Q: What does r²SCAN give for GaHg2CuSe4 (I-4) (NM calculation)?
A: The calculated energy band gap is 0.00 eV.

Task: estimate the r²SCAN result for Ga2La2Ge (Cmcm) (remark: the magnetic order is undecided).
Answer: largest site-resolved magnetic moment 0.17 μB, magnetization 0.00 T, modulus of the electron spin polarization P(EF) 0.00 % and ferromagnetic stabilization energy relative to the lowest competing magnetic order -2 meV per magnetic atom

Q: What does r²SCAN give for ordered CdTe0.8S0.2 (R3m)?
A: The cell volume per atom is 33.1 Å3/atom.

Q: What does r²SCANh give for Ga24GeSi7C8N24 (Cm)?
A: The calculated Eg (with SOC) is 3.73 eV, the mass density is 5.60 g/cm3 and the E_hull (compound itself excluded from the hull) is 57 meV per atom.

Task: estimate the HSE06 result for a neutral Se vacancy in CsAg3Se2 (C2/m) (Se-rich).
Answer: defect formation energy 1.93 eV

Task: estimate the r²SCAN result for Sn2Ba3 (P4/mbm) (remark: the magnetic order is undecided).
Answer: largest site-resolved magnetic moment 0.08 μB, magnetization 0.02 T and modulus of the electron spin polarization P(EF) 31 %

Task: estimate the r²SCAN+rVV10 result for K16Si7CSe8S16 (Cm).
Answer: ΔEf -1.15 eV atom⁻¹

Task: estimate the r²SCAN+rVV10 result for Ca2Mg2As2O (I4/mmm).
Answer: elastic shear modulus 56 GPa and elastic modulus (E) 134 GPa

Task: estimate the r²SCAN result for Hf2Ni3Si (P63/mmc).
Answer: calculated energy band gap 0.00 eV

Task: estimate the r²SCAN result for Ru2SrGe2B(001) surface (P4/mmm).
Answer: E_surf 0.72 J/m2

Q: What does r²SCAN give for NbZr4C5 (I4/mmm)?
A: The elastic shear modulus is 185 GPa and the elastic modulus (E) is 443 GPa.

Q: What does HSE06 give for CdLaCsSe3 (Cmcm)?
A: The calculated energy band gap is 3.01 eV.

Task: estimate the r²SCAN+rVV10 result for BiSc8S4 (I4/m).
Answer: elastic shear modulus 33 GPa and elastic modulus (E) 87 GPa

Q: What does the study of a defect (r²SCAN, along one configuration coordinate) give for scandium on the tin site (Sc_Sn) in tin disulfide (SnS2) (Fd-3m)?
A: The full width at half-maximum (FWHM) of the defect-related PL band at 300 K is 0.44 eV and the total Huang-Rhys (HR) factor of the defect centre is 23.8.

Task: estimate the r²SCAN result for Co3ScSi2(11-21) surface (P6/mmm) (NM calculation).
Answer: E_surf 2.28 J/m2

Q: What does r²SCAN+rVV10 give for epsilon-SnAg3?
A: The elastic shear modulus is 29 GPa and the elastic modulus (E) is 80 GPa.
Experimentally, it has a Young's modulus of 75 GPa (nanoindentation).

Task: estimate the r²SCAN result for Bi16SiO40S7(1-21) surface (P1).
Answer: E_surf 0.43 J/m2

Task: estimate the r²SCAN result for the (31-1) surface of Hf4BN2 (C2/m).
Answer: r2SCAN-calculated energy of nondissociative adsorption of NH3 -1.00 eV

Q: What does HSE06 give for Th3AsN3 (R3m)?
A: The calculated minimum vertical gap between the valence and conduction bands is 1.65 eV.

Task: estimate the r²SCAN result for pyrochlore Pt2Tl2O7 (NM calculation).
Answer: calculated energy band gap 1.06 eV

Task: estimate the r²SCAN result for VTa9O25 (I-4).
Answer: mass density 7.29 g/cm3, E_hull (compound itself excluded from the hull) -12 meV per atom and atomisation energy per atom 7.26 eV atom⁻¹

Q: What does r²SCAN+rVV10 give for Sn5Cu6Dy3(031) surface (Immm)?
A: The E_surf is 1.23 J/m2.

Q: What does PBEsol give for Hf3Si2(310) surface (P4/mbm)?
A: The WF is 4.00 eV.

Task: estimate the r²SCAN result for Mo4GdNa5O16 (I4_1/a).
Answer: cell volume per atom 14.3 Å3/atom

Task: estimate the r²SCAN+rVV10 result for Pt8Sc (I4/mmm).
Answer: mass density 19.36 g/cm3, E_hull (compound itself excluded from the hull) -16 meV per atom, atomisation energy per atom 6.43 eV atom⁻¹ and DOS at EF 0.97 per eV per atom

Task: estimate the r²SCAN result for Zr5Te4(110) surface (I4/m).
Answer: r2SCAN-calculated energy of nondissociative adsorption of N2 -0.57 eV

Task: estimate the r²SCAN result for Al5Ti3 (Cmmm).
Answer: bulk modulus 116 GPa

Q: What does r²SCAN+rVV10 give for the (001) surface of BaY2S4 (Pnma)?
A: The E_surf is 0.82 J/m2.

Task: estimate the r²SCAN result for Ag2Mg3(105) surface (I4/mmm).
Answer: E_surf 0.88 J/m2

Task: estimate the optB86b-vdW result for La4As2Br3 (P-3m1).
Answer: energy barrier for interlayer sliding 1.34 meV Å⁻² and energy barrier for interlayer sliding at the more resistant gap if two exist 1.34 meV Å⁻²

Task: estimate the r²SCAN+rVV10 result for SnAgYb (P-6m2).
Answer: ΔEf -0.61 eV atom⁻¹

Task: estimate the r²SCAN result for Al2Mg4La (Cmmm).
Answer: cell volume per atom 23.6 Å3/atom